Relaxed structures from a DFT study of Ge on La's site in LaAlO3 (R-3c)

They can include metastable forms and reference structures, such as a clean host or a free molecule. Learned potentials proposed many of the starting structures, and made any amorphous part.

A periodic cell (Al40GeLa39O120, charge +1), relaxed in r2SCAN:
200
Lattice="-2.6844 -4.6495 13.1107 8.0532 7.7492 8.7405 -13.4219 1.5498 4.3702" pbc="T T T"
La -5.374 0.039 3.269
O -2.893 0.018 3.291
O -1.337 2.32 3.28
O 1.43 2.523 3.27
Al -2.661 1.563 4.348
Al -8.084 1.579 4.379
La -2.709 -1.434 5.443
O -4.15 0.938 5.444
La -5.356 3.118 5.442
La -0.054 3.093 5.404
O -2.613 3.152 5.44
O 2.893 3.17 5.418
O -6.856 0.678 5.522
O -9.597 1.031 5.5
O -1.483 0.754 5.578
O 1.287 1.102 5.628
Al 0.002 0.083 6.517
Al -5.377 0.017 6.552
Al 2.674 4.667 6.553
O -1.218 -1.001 7.558
O -3.919 -0.654 7.581
O -9.291 -0.603 7.611
Ge -12.9 0.648 7.647
La -2.694 1.585 7.636
O -9.377 3.631 7.599
O 1.414 3.722 7.629
O -3.973 3.765 7.647
O -6.668 3.973 7.632
O -1.279 3.977 7.62
O 4.103 4.011 7.649
La 5.354 6.222 7.645
O -6.606 -0.91 7.668
O -5.499 1.544 7.68
La -7.99 1.593 7.657
O 2.522 6.186 7.685
O -11.213 1.459 7.809
O -0.168 1.496 7.767
Al -8.042 -1.535 8.741
Al -2.686 -1.543 8.719
Al -5.375 3.122 8.741
Al -0.01 3.111 8.739
Al -10.816 3.143 8.778
O -13.18 0.247 9.494
O -2.52 0.05 9.747
O 6.454 7.181 9.666
O -4.14 -2.123 9.809
O -7.926 0.022 9.817
La -5.367 0.013 9.833
La -0.008 0.016 9.827
O -9.498 2.189 9.811
O -6.796 2.475 9.836
La -8.061 4.669 9.838
O -5.257 4.693 9.792
La -2.694 4.653 9.825
O 0.14 4.702 9.78
La 2.675 4.658 9.826
O 1.208 7.169 9.828
O -1.45 -2.43 9.893
La -10.638 -0.008 9.942
O -4.113 2.248 9.86
O 1.255 2.252 9.877
O -1.429 2.521 9.867
O 3.859 6.835 9.891
O -1.464 6.879 9.89
Al -5.369 -3.083 10.922
Al -8.054 1.564 10.924
Al -2.682 1.566 10.915
Al 2.667 1.555 10.921
Al -5.373 6.212 10.913
Al -0.002 6.21 10.922
Al 5.371 6.287 10.89
O -3.899 -3.755 11.896
O -12.009 0.824 11.92
La -2.678 7.748 11.948
La -8.025 -1.561 12.045
La -2.707 -1.529 12.02
O -9.313 0.636 12.022
O -3.957 0.639 11.977
O 1.41 0.645 12.016
O -6.634 0.899 11.991
O -1.268 0.878 11.976
La -10.76 3.121 12.019
O -8.217 3.096 12.023
La -5.362 3.086 12.002
La 0.004 3.098 12.008
O 2.575 3.098 12.045
O -6.634 5.286 12.014
O -1.238 5.26 12.014
O -3.938 5.513 11.962
O 1.465 5.551 11.965
La -13.424 -1.565 12.097
O -10.849 -1.577 12.067
O -5.505 -1.562 12.056
O -0.143 -1.574 12.068
O -2.829 3.073 12.071
O 4.23 5.279 12.069
O -5.443 7.715 12.112
O -0.173 7.723 12.093
Al -2.762 -4.609 13.149
Al -10.749 0.006 13.121
Al -5.375 0.018 13.108
Al -0.013 0.016 13.111
Al -8.07 4.654 13.108
Al -2.679 4.652 13.099
Al 2.711 4.664 13.11
O -2.608 -2.993 14.093
O -10.642 1.589 14.148
La -5.416 6.114 14.095
O -2.565 6.284 14.114
La -10.734 -3.08 14.211
O -7.93 -3.057 14.165
O -4.111 -0.816 14.22
O -12.188 -0.62 14.198
O -6.81 -0.599 14.207
O -1.428 -0.611 14.206
La -2.693 1.532 14.197
La -8.067 1.555 14.197
O -5.226 1.6 14.152
O 0.112 1.597 14.164
La 2.665 1.563 14.21
O -6.791 3.773 14.203
O -9.472 4.02 14.214
O 1.248 4.037 14.18
O -4.108 4.052 14.223
O -7.886 6.221 14.226
La 0.05 6.186 14.176
O 2.795 6.238 14.165
La -5.335 -3.063 14.262
O -9.495 -0.852 14.251
O -1.438 3.811 14.25
O 3.914 3.771 14.258
O -4.361 8.437 14.539
Al -2.709 -1.564 15.315
Al -13.433 -1.546 15.331
Al -8.068 -1.534 15.302
Al -5.385 3.1 15.29
Al 0.003 3.117 15.286
Al -2.583 7.696 15.257
O -6.392 7.339 16.226
O -11.987 -2.211 16.339
O 1.427 2.441 16.338
O -9.33 -2.475 16.384
O -6.664 -2.195 16.365
La -10.752 0.005 16.403
O -8.214 -0.012 16.436
La -5.365 -0.015 16.378
O -2.818 0.036 16.397
La -0.028 0.032 16.399
O -6.65 2.184 16.361
O -1.276 2.238 16.395
O -9.335 2.422 16.354
O -3.965 2.465 16.372
La -8.118 4.607 16.371
La -2.635 4.568 16.385
O -5.572 4.656 16.416
O -0.127 4.662 16.404
La 2.691 4.661 16.392
O -3.904 6.768 16.388
O -14.645 -2.525 16.486
O 5.215 4.609 16.451
Al -8.064 1.563 17.478
Al -2.695 1.559 17.486
Al 2.67 1.561 17.483
Al -5.374 6.088 17.521
O -10.59 -1.499 18.523
O -2.583 3.146 18.537
O -7.905 3.176 18.507
O 2.807 3.154 18.511
O -1.451 5.575 18.545
O -6.829 5.723 18.541
La -13.517 -1.465 18.6
O -12.173 0.692 18.61
O -6.803 0.72 18.608
O -1.435 0.687 18.595
O -4.12 0.93 18.575
O -9.485 0.964 18.604
O 1.247 0.97 18.588
La -5.381 3.05 18.587
La 0.005 3.117 18.588
O 1.233 5.327 18.624
O -4.158 5.365 18.661
Al -10.764 -0.002 19.666
Al -5.383 0.01 19.667
Al -8.066 4.68 19.658
Al -2.688 4.65 19.681
O -9.311 3.7 20.748
O -6.609 4.003 20.682
O -1.239 3.992 20.704
O -10.909 1.503 20.826
La -8.071 1.548 20.753
O -5.506 1.544 20.785
La -2.682 1.543 20.759
O -3.932 3.73 20.781
O 1.438 3.725 20.768
Al -5.378 3.106 21.84
Al -0.011 3.11 21.857
O -6.817 2.494 22.927
La -8.081 4.661 22.947
O -5.265 4.684 22.916
O -9.491 2.257 23.001

A periodic cell (Al40GeLa39O120, charge -1), relaxed in r2SCAN:
200
Lattice="-2.6844 -4.6495 13.1107 8.0532 7.7492 8.7405 -13.4219 1.5498 4.3702" pbc="T T T"
Al -0.009 -0.008 0.035
La -5.366 0 3.273
O -2.892 -0.009 3.284
O -1.329 2.313 3.291
O 1.454 2.492 3.251
Ge 0.365 -0.054 3.711
Al -2.661 1.536 4.357
Al -8.066 1.554 4.379
La -2.664 -1.526 5.404
O 1.186 0.915 5.381
La -5.353 3.097 5.447
La -0.046 3.105 5.42
O -6.799 0.636 5.468
O -4.123 0.918 5.458
O -9.472 0.957 5.528
O -2.569 3.114 5.469
O 2.831 3.087 5.456
O -1.479 0.682 5.554
Al -5.363 -0.005 6.547
Al -0.027 0.01 6.573
Al 2.673 4.641 6.551
O -1.239 -0.971 7.615
O -6.633 -0.913 7.644
O -3.94 -0.641 7.635
La -8.026 1.534 7.637
La -2.699 1.558 7.635
O -9.318 3.671 7.63
O 1.421 3.722 7.645
O -6.638 4.011 7.645
O -1.263 3.999 7.633
O 4.096 3.988 7.624
O -9.334 -0.634 7.663
O -11.019 1.492 7.719
O -5.527 1.544 7.654
O -0.137 1.53 7.67
O -3.956 3.741 7.655
O 2.519 6.186 7.66
La 5.371 6.201 7.659
Al -2.685 -1.558 8.726
Al -10.733 3.119 8.734
Al -5.378 3.103 8.742
Al 0 3.099 8.737
O -13.231 0.095 9.692
O 6.582 7.055 9.739
O -1.423 -2.459 9.825
O -4.111 -2.173 9.835
O -7.9 0.002 9.824
La -5.366 -0.004 9.837
O -2.511 0.012 9.796
La -0.006 -0.004 9.841
O -9.514 2.175 9.847
O -4.121 2.191 9.839
O 1.25 2.187 9.848
O -6.811 2.469 9.829
O -1.432 2.478 9.832
La -8.055 4.656 9.833
O -5.219 4.652 9.829
La -2.692 4.651 9.835
O 0.161 4.658 9.816
La 2.697 4.663 9.838
O -1.42 6.839 9.825
O 3.934 6.846 9.838
O 1.255 7.124 9.847
La -10.688 -0.049 9.862
Al -8.057 1.545 10.927
Al -2.689 1.548 10.918
Al 2.678 1.545 10.926
Al -5.375 6.197 10.926
Al -0.011 6.197 10.926
Al 5.398 6.212 10.932
O -3.954 -3.754 11.992
O -10.89 -1.567 12.036
La -8.029 -1.571 12.04
O -5.532 -1.559 12.026
La -2.698 -1.567 12.024
O -0.168 -1.557 12.019
O -9.309 0.614 12.015
O -3.947 0.622 11.997
O 1.42 0.62 12.015
O -11.989 0.898 11.964
O -6.629 0.905 12.004
O -1.258 0.912 12.001
La -10.735 3.11 12.039
O -8.219 3.085 12.026
La -5.373 3.109 12.026
O -2.86 3.088 12.029
La -0.005 3.101 12.012
O 2.52 3.089 12.026
O -6.644 5.278 12.006
O -1.273 5.262 11.996
O 4.071 5.289 11.997
O -3.952 5.554 12.012
O 1.4 5.554 12.022
O -5.528 7.743 11.995
O -0.193 7.737 12.045
La -2.709 7.751 12.023
Al -10.737 -0.005 13.108
Al -5.37 -0.004 13.107
Al -0.005 -0.009 13.109
Al -8.06 4.649 13.105
Al -2.693 4.649 13.111
Al 2.681 4.652 13.107
O -2.555 -3.039 14.109
O -4.046 8.364 14.104
O -7.888 -3.087 14.184
O -9.48 -0.907 14.212
O -4.107 -0.879 14.203
O -12.165 -0.628 14.2
O -6.799 -0.615 14.211
O -1.427 -0.625 14.196
La -8.053 1.548 14.211
La -2.691 1.527 14.2
O 0.162 1.55 14.194
O -10.593 1.555 14.179
O -5.21 1.572 14.171
La 2.686 1.553 14.198
O -6.802 3.747 14.211
O -1.425 3.728 14.2
O 3.957 3.744 14.193
O -9.493 4.005 14.192
O -4.114 4.041 14.219
O 1.264 4.013 14.204
O -7.945 6.194 14.174
O -2.482 6.201 14.184
La 0.001 6.197 14.198
O 2.844 6.2 14.196
La -5.397 6.266 14.233
La -5.291 -3.147 14.264
Al -8.054 -1.557 15.294
Al -2.692 -1.585 15.303
Al -13.43 -1.55 15.294
Al -5.373 3.098 15.293
Al 0 3.101 15.291
Al -2.714 7.734 15.284
O -3.956 6.761 16.327
O -14.701 -2.463 16.358
O -9.336 -2.482 16.368
O -12.016 -2.196 16.39
O -6.657 -2.2 16.39
La -10.744 -0.01 16.397
O -8.228 -0.016 16.407
La -5.357 -0.029 16.377
O -2.813 0.009 16.387
La -0.018 0.009 16.374
O -6.637 2.159 16.366
O -1.256 2.193 16.392
O -9.323 2.448 16.374
O -3.943 2.44 16.37
O 1.421 2.459 16.378
O -5.526 4.592 16.442
La -2.688 4.633 16.373
La 2.692 4.649 16.382
O 5.189 4.628 16.407
La -8.048 4.675 16.377
O -0.161 4.652 16.385
O -6.717 6.952 16.369
Al -5.377 6.198 17.446
Al -2.685 1.55 17.476
Al 2.675 1.543 17.473
Al -8.054 1.554 17.473
Al 0.004 6.193 17.478
O -7.878 3.126 18.544
La -13.493 -1.564 18.578
O -10.551 -1.535 18.55
O -12.172 0.621 18.577
O -1.433 0.641 18.583
O -6.802 0.658 18.585
O -9.482 0.94 18.583
O -4.111 0.91 18.567
O 1.246 0.912 18.565
La -5.369 3.1 18.56
O -2.541 3.107 18.559
La 0.004 3.097 18.576
O 2.838 3.102 18.55
O -4.097 5.336 18.586
O 1.266 5.29 18.571
O -6.755 5.602 18.629
O -1.407 5.551 18.587
Al -10.746 -0.011 19.659
Al -5.379 0.004 19.666
Al -2.684 4.642 19.668
Al 2.682 4.643 19.668
Al -8.052 4.656 19.665
O -9.326 3.712 20.732
O -3.957 3.73 20.742
O 1.41 3.727 20.739
O -10.923 1.525 20.768
O -5.525 1.54 20.764
La -2.685 1.542 20.759
La -8.057 1.55 20.753
O -6.64 3.994 20.758
O -1.271 3.993 20.758
La -5.37 6.164 20.773
Al -5.372 3.091 21.847
Al 0.005 3.102 21.855
O -9.482 2.182 22.931
O -6.788 2.458 22.942
O -5.209 4.657 22.923
La -8.063 4.646 22.963
La -2.684 4.645 22.952

A periodic cell (Al40GeLa39O120, atomic moments summing to 0.8 μB), relaxed in r2SCAN:
200
Lattice="-2.6844 -4.6495 13.1107 8.0532 7.7492 8.7405 -13.4219 1.5498 4.3702" pbc="T T T"
Al -0.048 0.022 0.037
La -5.368 0.028 3.27
O -2.891 0.008 3.292
O 1.439 2.511 3.263
Al -2.656 1.555 4.349
Al -8.076 1.571 4.376
La -2.683 -1.455 5.434
O -4.14 0.935 5.449
La -5.353 3.109 5.445
O -2.598 3.143 5.445
La -0.036 3.064 5.399
O 2.879 3.154 5.417
O -6.84 0.668 5.51
O -9.557 1 5.487
O -1.48 0.741 5.577
O 1.3 1.049 5.604
Al -5.372 0.01 6.549
Al 0.004 0.05 6.515
Al 2.676 4.657 6.55
O -1.227 -0.988 7.588
O -3.924 -0.653 7.592
O -9.304 -0.632 7.611
Ge -13.007 0.831 7.648
La -2.688 1.575 7.636
O -9.351 3.65 7.608
O 1.422 3.716 7.634
O -3.963 3.755 7.65
O -6.653 3.981 7.631
O -1.268 3.982 7.618
O 4.109 4 7.634
La 5.363 6.212 7.647
O -6.612 -0.918 7.658
O -5.509 1.54 7.676
O -0.161 1.502 7.744
La -8.011 1.575 7.654
O 2.525 6.181 7.681
O -11.079 1.465 7.769
Al -8.048 -1.54 8.74
Al -2.684 -1.546 8.722
Al -5.372 3.115 8.741
Al -0.005 3.106 8.736
Al -10.799 3.115 8.758
O -13.212 0.156 9.61
O 6.494 7.145 9.688
O -4.134 -2.134 9.815
O -7.918 0.024 9.806
La -5.366 0.011 9.831
O -2.519 0.042 9.761
La -0.005 0.011 9.822
O -9.482 2.201 9.83
O -6.793 2.477 9.837
La -8.065 4.658 9.833
O -5.242 4.684 9.799
La -2.69 4.651 9.826
O 0.144 4.692 9.787
La 2.685 4.656 9.827
O 1.219 7.16 9.827
O -1.444 -2.439 9.88
La -10.677 0.004 9.903
O -4.113 2.235 9.858
O 1.254 2.234 9.873
O -1.429 2.512 9.857
O 3.879 6.836 9.884
O -1.457 6.871 9.882
Al -5.368 -3.09 10.924
Al -8.052 1.558 10.924
Al -2.682 1.561 10.916
Al 2.674 1.553 10.922
Al -5.372 6.206 10.915
Al 0 6.208 10.921
Al 5.386 6.26 10.906
O -3.907 -3.76 11.917
La -8.029 -1.561 12.038
La -2.701 -1.538 12.02
O -9.31 0.627 12.017
O -3.951 0.633 11.983
O 1.419 0.634 12.017
O -12.003 0.843 11.954
O -6.629 0.892 11.989
O -1.261 0.885 11.981
La -10.755 3.111 12.013
O -8.206 3.087 12.036
La -5.362 3.09 12.008
La 0.005 3.098 12.009
O 2.561 3.092 12.044
O -6.625 5.279 12.018
O -1.24 5.263 12.02
O -3.93 5.527 11.968
O 1.46 5.551 11.969
La -2.686 7.746 11.972
La -13.42 -1.559 12.067
O -10.866 -1.578 12.06
O -5.507 -1.567 12.053
O -0.147 -1.574 12.059
O -2.83 3.077 12.061
O 4.199 5.269 12.056
O -5.463 7.717 12.078
O -0.171 7.724 12.077
Al -10.743 0.003 13.117
Al -5.371 0.011 13.107
Al -0.008 0.007 13.11
Al -8.064 4.652 13.109
Al -2.682 4.651 13.105
Al 2.705 4.661 13.11
O -2.594 -3 14.088
La -5.405 6.154 14.133
O -2.558 6.259 14.147
La -10.734 -3.085 14.209
O -7.915 -3.065 14.166
O -9.49 -0.869 14.24
O -4.105 -0.828 14.215
O -12.18 -0.621 14.202
O -6.805 -0.602 14.208
O -1.424 -0.614 14.204
La -2.689 1.53 14.202
O -10.618 1.579 14.161
La -8.06 1.553 14.201
O -5.224 1.595 14.155
O 0.127 1.588 14.166
La 2.672 1.56 14.21
O -6.795 3.77 14.217
O -1.44 3.791 14.246
O -9.476 4.022 14.212
O 1.245 4.041 14.185
O -4.114 4.051 14.213
O -7.901 6.214 14.205
La 0.026 6.194 14.185
O 2.812 6.23 14.168
La -5.316 -3.087 14.263
O 3.917 3.76 14.25
O -4.264 8.423 14.422
Al -2.702 -1.574 15.312
Al -13.428 -1.548 15.32
Al -8.06 -1.541 15.297
Al -5.376 3.103 15.291
Al 0.001 3.113 15.29
Al -2.628 7.73 15.271
O -11.987 -2.209 16.346
O 1.433 2.444 16.34
O -6.465 7.229 16.266
O -14.649 -2.516 16.449
O -9.326 -2.478 16.38
O -4.028 -2.318 16.388
O -6.661 -2.199 16.37
La -10.748 -0.001 16.401
O -8.214 -0.012 16.427
La -5.357 -0.022 16.381
O -2.812 0.028 16.395
La -0.021 0.017 16.395
O -6.637 2.183 16.37
O -1.263 2.22 16.395
O -9.322 2.435 16.358
O -3.948 2.463 16.363
La -8.091 4.621 16.376
O -5.538 4.649 16.418
La -2.655 4.607 16.382
O 5.213 4.613 16.439
O -0.137 4.651 16.409
La 2.693 4.657 16.386
O -3.956 6.856 16.386
Al -8.057 1.56 17.478
Al -2.689 1.556 17.482
Al 2.675 1.556 17.481
Al -5.378 6.142 17.504
O -10.58 -1.51 18.528
O -2.563 3.139 18.538
O 2.818 3.143 18.516
O -7.9 3.159 18.519
La -13.509 -1.5 18.601
O -12.171 0.675 18.603
O -6.804 0.7 18.605
O -1.437 0.674 18.597
O -4.121 0.934 18.569
O -9.485 0.956 18.595
O 1.246 0.96 18.58
La -5.373 3.074 18.576
La 0.004 3.111 18.584
O -4.137 5.346 18.625
O 1.239 5.321 18.616
O -1.445 5.58 18.555
O -6.822 5.676 18.551
Al -10.757 -0.005 19.664
Al -5.377 0.008 19.664
Al -8.06 4.672 19.659
Al -2.685 4.651 19.673
O -6.608 4.004 20.694
O -1.24 3.994 20.711
O -10.906 1.509 20.812
La -8.063 1.547 20.751
O -5.507 1.54 20.783
La -2.68 1.536 20.752
O -9.305 3.7 20.751
O -3.931 3.724 20.768
O 1.439 3.716 20.763
Al -5.373 3.104 21.84
Al -0.003 3.106 21.855
O -6.811 2.489 22.925
O -5.246 4.679 22.912
O -9.491 2.234 22.989
La -8.073 4.657 22.951

A periodic cell (Al16GeLa15O48, charge +1), relaxed in r2SCAN with forces of up to 0.13 eV/Å left:
80
Lattice="-5.3688 3.0997 8.7405 -5.3688 -3.0997 -8.7405 0 -6.1993 8.7405" pbc="T T T"
Ge -5.849 -3.242 -6.112
O -4.055 -2.203 -3.225
O -5.239 -4.714 -3.138
O -6.859 -2.474 -3.124
Al -5.347 -3.117 -2.207
La -5.339 -6.163 -1.116
O -3.891 -3.77 -1.089
La -8.004 -1.616 -1.122
La -2.694 -1.565 -1.107
O -5.442 -1.588 -1.042
O -6.596 -3.993 -0.949
Al -5.396 -0.02 0.006
O -5.263 -7.613 0.85
O -8.149 -3.003 1.05
O -6.943 -0.654 1.025
O -4.125 -5.222 1.106
La -5.401 -3.123 1.072
O -2.482 -3.011 1.112
O -1.506 -0.444 1.127
O -4.208 -0.906 1.191
O -6.857 -5.506 1.305
O -9.753 -0.62 1.604
Al -5.289 -6.276 2.154
Al -2.822 -1.562 2.208
Al -8.053 -1.54 2.304
O -3.805 -6.941 3.112
O -6.524 -2.367 3.115
O -6.35 -7.755 3.17
O -1.018 -1.811 3.212
La -2.687 -4.75 3.286
La -8.031 -4.607 3.338
O -3.854 -2.598 3.339
La -5.402 -0.003 3.309
O -5.479 -4.896 3.446
O -7.878 -0.078 3.436
O -2.926 -0.113 3.376
O -9.167 -2.484 3.453
Al -5.363 -3.141 4.393
Al -10.654 -3.042 4.421
Al -2.673 1.438 4.397
Al -8.062 1.513 4.376
O -7.813 -6.204 5.302
O -1.476 -3.705 5.315
O -2.662 -6.145 5.383
O -6.839 -3.686 5.446
O -5.308 -1.482 5.37
La -5.313 -6.286 5.491
La -2.68 -1.571 5.484
La -8.068 -1.49 5.502
O -4.136 0.966 5.484
O -9.511 -4.058 5.572
O -4.159 -3.932 5.609
O -6.775 0.804 5.656
Al -2.677 -4.651 6.531
Al -8.016 -4.677 6.553
Al -5.351 0.004 6.584
O -6.562 -5.356 7.542
O -1.196 -5.406 7.453
O -3.912 -0.766 7.54
La -5.391 -3.116 7.613
O -9.198 -5.676 7.692
O -3.889 -5.574 7.721
O -8.137 -3.158 7.73
O -2.665 -3.155 7.705
O -6.588 -0.925 7.701
O -5.376 1.481 7.888
Al -10.721 -6.119 8.641
Al -2.695 -1.556 8.757
Al -8.037 -1.547 8.773
La -8.042 -4.659 9.841
O -5.326 -4.648 9.815
La -2.793 -4.547 9.777
O -4.143 -2.247 9.753
La -5.34 -0.074 9.831
O -6.811 -2.407 9.924
Al -5.357 -3.093 10.927
O -3.813 -3.781 11.92
O -5.441 -1.473 12
O -6.526 -3.962 12.111
La -5.369 -3.106 14.16

A periodic cell (Al40GeLa39O120, charge +1), relaxed in r2SCAN:
200
Lattice="-2.6844 -4.6495 13.1107 8.0532 7.7492 8.7405 -13.4219 1.5498 4.3702" pbc="T T T"
Ge -0.465 -0.136 2.614
O -0.988 1.536 3.167
O 1.524 2.454 3.171
O -2.991 -0.086 3.34
Al -2.708 1.444 4.386
Al -8.081 1.552 4.374
O -2.444 3.099 5.296
O -9.623 0.919 5.378
O -4.189 0.978 5.446
O 2.802 3.129 5.437
La -2.682 -1.547 5.485
O 1.29 0.919 5.503
La 0.052 3.017 5.463
La -5.398 3.105 5.469
O -1.534 0.623 5.608
O -6.878 0.676 5.559
O -12.454 0.902 5.927
Al 0 -0.017 6.526
Al -2.663 4.629 6.531
Al -5.385 -0.005 6.559
Al 2.677 4.644 6.552
Al -10.743 0.017 6.651
O -9.238 -0.743 7.506
O -3.911 -0.696 7.551
O -3.907 3.676 7.615
O -6.59 3.939 7.562
O -1.241 3.96 7.573
O 4.139 4.001 7.635
La 5.351 6.187 7.614
O -6.587 -0.966 7.676
O -1.227 -0.919 7.735
O -10.633 1.502 7.747
O -5.478 1.488 7.724
La -2.678 1.517 7.652
O -0.118 1.52 7.682
La -8.07 1.558 7.673
O 1.441 3.726 7.67
O -9.261 3.761 7.705
O 2.551 6.177 7.654
Al -2.692 -1.552 8.74
Al -10.748 3.073 8.734
Al -5.366 3.09 8.731
Al -0.013 3.087 8.728
O -5.264 4.704 9.744
O -4.155 -2.179 9.774
O -7.955 0.045 9.771
La -5.382 0.002 9.819
O -2.628 0.032 9.793
La -0.004 0.005 9.809
La -10.777 0.07 9.836
O -6.806 2.49 9.825
O -1.449 2.462 9.807
La -8.067 4.635 9.838
La -2.691 4.627 9.805
La 2.633 4.615 9.814
O 0.084 4.663 9.793
O 1.211 7.111 9.785
O -1.476 -2.436 9.943
O 1.242 2.232 9.89
O -9.474 2.275 9.942
O -4.134 2.261 9.923
O 3.874 6.817 9.86
O -1.464 6.863 9.899
O 6.541 7.309 9.864
O -13.275 -0.069 9.96
Al 2.676 1.541 10.932
Al -8.05 1.559 10.931
Al -2.685 1.552 10.928
Al -5.363 6.2 10.932
Al 0 6.186 10.913
Al 5.23 6.203 10.929
O -3.909 -3.824 11.868
O -1.242 0.837 11.928
O -6.598 0.866 11.944
O -3.928 5.469 11.918
O 1.465 5.499 11.926
La -13.414 -1.529 12.028
La -8.086 -1.539 11.985
La -2.679 -1.508 11.982
O 1.437 0.605 12.03
O -11.962 0.899 12.003
La -10.735 3.082 12.01
La -5.369 3.087 12.005
La -0.007 3.088 12.014
O -6.601 5.274 12.038
La -2.633 7.708 11.957
La 2.616 7.745 12.026
O -10.863 -1.581 12.065
O -5.446 -1.581 12.056
O -0.114 -1.615 12.107
O -9.282 0.621 12.055
O -3.922 0.636 12.083
O 2.551 3.047 12.08
O -8.152 3.074 12.085
O -2.751 3.06 12.079
O 4.188 5.188 12.052
O -1.241 5.301 12.064
O -0.084 7.718 12.052
O -5.433 7.699 12.21
Al -2.68 -4.564 13.009
Al -10.744 0.003 13.123
Al -5.378 0.004 13.117
Al -0.01 0.005 13.108
Al 2.683 4.635 13.114
Al -8.04 4.656 13.126
Al -2.693 4.657 13.106
O -2.539 -2.964 13.974
La -5.488 -3 14.139
O -6.845 -0.646 14.14
O 0.092 1.625 14.107
O 2.785 6.242 14.129
O -2.742 6.321 14.125
O -7.97 -3.09 14.18
O -12.203 -0.608 14.194
O -1.463 -0.552 14.2
La 2.665 1.538 14.207
O -10.6 1.582 14.177
La -8.063 1.551 14.188
O -5.285 1.564 14.183
La -2.691 1.579 14.204
O -4.129 3.993 14.167
O 1.225 4.049 14.195
O -9.479 4.052 14.219
La -5.331 6.129 14.192
La -0.017 6.195 14.21
O -7.831 6.276 14.22
O -9.521 -0.885 14.281
O -6.804 3.783 14.253
O 3.891 3.76 14.288
O -1.462 3.857 14.302
O -4.18 -0.922 14.359
Al -2.616 -1.591 15.244
Al -13.414 -1.564 15.311
Al -8.059 -1.545 15.297
Al -5.378 3.112 15.292
Al -0.009 3.093 15.292
O -11.931 -2.236 16.286
O -6.488 -2.212 16.276
O -9.303 2.407 16.344
O -3.947 2.42 16.342
O 1.434 2.368 16.303
O -6.414 7.515 16.331
O -14.59 -2.57 16.441
La -10.748 -0.004 16.384
O -8.136 -0.021 16.409
La 0.025 -0.015 16.405
La -5.398 0.051 16.4
O -1.28 2.106 16.359
O -6.623 2.233 16.427
La -8.076 4.566 16.396
La -2.665 4.641 16.427
La 2.675 4.633 16.377
O 5.286 4.617 16.417
O -5.519 4.74 16.359
O -9.248 -2.464 16.458
O -2.893 -0.179 16.492
O -0.1 4.563 16.481
O -3.822 6.783 16.507
Al -8.061 1.538 17.487
Al -2.696 1.512 17.489
Al 2.69 1.549 17.481
Al -0.005 6.192 17.48
Al -5.299 6.253 17.523
O -6.862 5.605 18.436
O -10.679 -1.528 18.538
O -9.496 0.899 18.548
O -2.535 3.114 18.523
O 2.744 3.14 18.502
O -1.474 5.6 18.544
La -13.411 -1.538 18.61
O -6.805 0.648 18.614
O -1.447 0.651 18.61
O 1.258 0.911 18.568
O -4.138 0.962 18.577
O -7.956 3.111 18.552
La -5.375 3.105 18.586
La -0.003 3.092 18.575
O -4.164 5.246 18.645
O -12.186 0.723 18.666
O 1.211 5.348 18.669
Al -8.058 4.654 19.647
Al 2.678 4.65 19.639
Al -10.733 -0.002 19.677
Al -2.688 4.644 19.662
La -2.69 1.527 20.737
O -6.589 3.984 20.661
O -1.227 3.99 20.688
O -10.789 1.515 20.826
La -8.056 1.54 20.752
O -5.51 1.505 20.808
O -9.277 3.732 20.8
O -3.904 3.689 20.784
O 1.453 3.72 20.791
Al -5.369 3.099 21.839
Al -0.026 3.084 21.838
O -6.829 2.506 22.936
La -8.058 4.655 22.888
O -5.25 4.679 22.887
La -2.69 4.652 22.924
O -9.489 2.287 23.065

A periodic cell (Al16GeLa15O48, charge +1), relaxed in r2SCAN with forces of up to 0.17 eV/Å left:
80
Lattice="-5.3688 3.0997 8.7405 -5.3688 -3.0997 -8.7405 0 -6.1993 8.7405" pbc="T T T"
Ge -5.367 -3.101 -4.743
O -5.063 -4.531 -3.341
O -6.765 -2.646 -3.333
O -4.279 -2.115 -3.341
Al -5.368 -3.101 -2.049
La -5.356 -6.246 -1.088
O -6.582 -4.093 -1.06
O -3.904 -3.659 -1.063
O -5.615 -1.561 -1.054
La -8.093 -1.542 -1.083
La -2.65 -1.519 -1.086
Al -8.043 -4.672 0.021
Al -2.672 -4.634 0.019
Al -5.389 -0.001 0.022
O -5.149 -7.678 0.901
O -9.444 -0.995 0.908
O -1.511 -0.618 0.905
O -4.134 -5.227 1.068
O -7.832 -3.104 1.068
La -5.369 -3.102 1.143
O -4.14 -0.964 1.073
O -6.838 -5.655 1.227
O -2.42 -3.092 1.217
O -6.841 -0.554 1.225
Al -5.305 -6.3 2.17
Al -8.17 -1.554 2.17
Al -2.626 -1.449 2.17
O -3.831 -6.738 3.198
La -2.704 -4.67 3.247
O -9.289 -2.611 3.201
O -2.984 0.04 3.211
O -6.279 -7.624 3.33
O -5.558 -4.715 3.321
La -8.06 -4.625 3.254
O -3.88 -2.468 3.315
O -6.666 -2.138 3.314
O -0.998 -1.632 3.328
O -8.824 -0.054 3.328
La -5.345 -0.007 3.254
Al -2.752 -7.728 4.336
Al -10.685 -3.054 4.336
Al -2.669 1.476 4.34
Al -5.368 -3.103 4.387
O -7.793 -6.248 5.369
O -2.531 -6.204 5.446
O -1.431 -3.618 5.373
O -6.887 0.573 5.376
La -5.366 -6.131 5.495
O -9.479 -4.003 5.452
O -4.099 -3.988 5.484
O -6.771 -3.758 5.483
La -7.992 -1.594 5.488
O -5.235 -1.554 5.476
La -2.753 -1.583 5.485
O -4.095 0.913 5.455
Al -8.045 -4.666 6.538
Al -2.677 -4.638 6.539
Al -5.385 -0.004 6.538
O -9.309 -5.606 7.543
O -1.233 -5.266 7.542
O -3.948 -5.582 7.638
O -8.223 -3.097 7.64
O -3.934 -0.639 7.636
O -5.563 1.555 7.551
O -6.641 -5.295 7.659
La -5.368 -3.103 7.687
O -2.835 -3.113 7.665
O -6.629 -0.911 7.657
La -8.094 -4.659 9.808
La -2.661 -4.691 9.812
O -5.163 -4.641 9.811
O -6.806 -2.506 9.814
O -4.133 -2.153 9.816
La -5.348 0.036 9.807
Al -5.369 -3.102 10.9
O -6.625 -4.11 11.992
O -3.868 -3.691 11.99
O -5.614 -1.514 11.995
La -5.368 -3.103 14.19
Al -5.368 -3.101 17.46
